Computed values

When Ga2AlP2Sb in I-4m2 is calculated with GW (G₀W₀@r2SCAN), the theoretical band gap is 1.43 eV.

When Hf4SnC2As in P-6m2 is calculated with r2SCAN-L, the theoretical band gap is 0.00 eV.

We ran HSE06 on SnPb2O6 in C2/m and found that its theoretical band gap is 1.66 eV.

We ran LDA on Mg2SiO4 in I-42d and found that its theoretical band gap is 4.45 eV. Experimentally, Mg2SiO4 (forsterite, Pnma) has a band gap of 8.8 eV.

We ran vdW-DF-cx on Al4S4TeSe in Cm ((100) biaxial strain, ε∥ = -4.5%, ε⊥ = 0) and found that its theoretical band gap is 0.34 eV.

When IrAl3 in Cmcm is calculated with r2SCAN, the theoretical band gap is 0.00 eV.

When TaRuIrCo in Pmmm is calculated with SCAN+rVV10, the theoretical band gap is 0.00 eV.

When FrBiBr6 in R-3 ((11-20) biaxial strain, ε∥ = +2.25%, ε⊥ = 0) is calculated with HSE06, the theoretical band gap is 1.23 eV.

We ran HSE06 on GaAl2N3 in I4/mmm and found that its theoretical band gap is 3.99 eV. As measured, GaAl2N3 (alloy, P63mc) has a band gap of 4.87 eV (film, optical transmittance and reflectance).

We ran r2SCAN on VSiC2 in Pmn2_1 and found that its theoretical band gap is 0.00 eV.

We ran HSE06 on WCoCu in Imm2 (on the lattice of WCoPt) and found that its theoretical band gap is 0.00 eV.

When OsO2 in P42/mnm is calculated with HISS, the theoretical band gap is 0.00 eV.

We ran HSE06 on TaAu in Cmme (at 20 GPa) and found that its theoretical band gap is 0.00 eV.

We ran HSE06 on MgS in Pmmn and found that its theoretical band gap is 4.49 eV.

We ran HSE06 on Mg2Zn3SSe4 in Cm and found that its theoretical band gap is 2.87 eV.

We ran DD-PBE0 on Ag2ZnI4 in P-42m and found that its theoretical band gap is 3.56 eV.

When InGa3As4 in I-42m is calculated with PBE0, the theoretical band gap is 1.57 eV. In the lab, In0.25Ga0.75As (alloy, F-43m) shows a band gap of 1.18 eV (film, strained on GaAs, optical measurement).

When KTlBa2Br6 in R3 is calculated with HSE06, the theoretical band gap is 5.20 eV.

We ran r2SCAN on eta-AuSn4 in Ccce (+1.6% (010) biaxial strain) and found that its theoretical band gap is 0.00 eV.

We ran HSE06 on wurtzite BeTe (+1.2% (0001) biaxial strain) and found that its theoretical band gap is 2.93 eV. In experiments on unstrained BeTe (zincblende, F-43m), the band gap is 2.7 eV.

When Ca2MgSe3 in Cc is calculated with HSE06, the theoretical band gap is 3.86 eV.

When Zr2CTe in P6_3/mmc is calculated with HSE06, the theoretical band gap is 0.00 eV.

When Ti6In2ON in Fm-3m is calculated with PBEsol+DMFT, the theoretical band gap is 0.00 eV.

When Cd3SnSe4 in I-42m (+2% [100] uniaxial strain) is calculated with HSEsol, the theoretical band gap is 1.50 eV.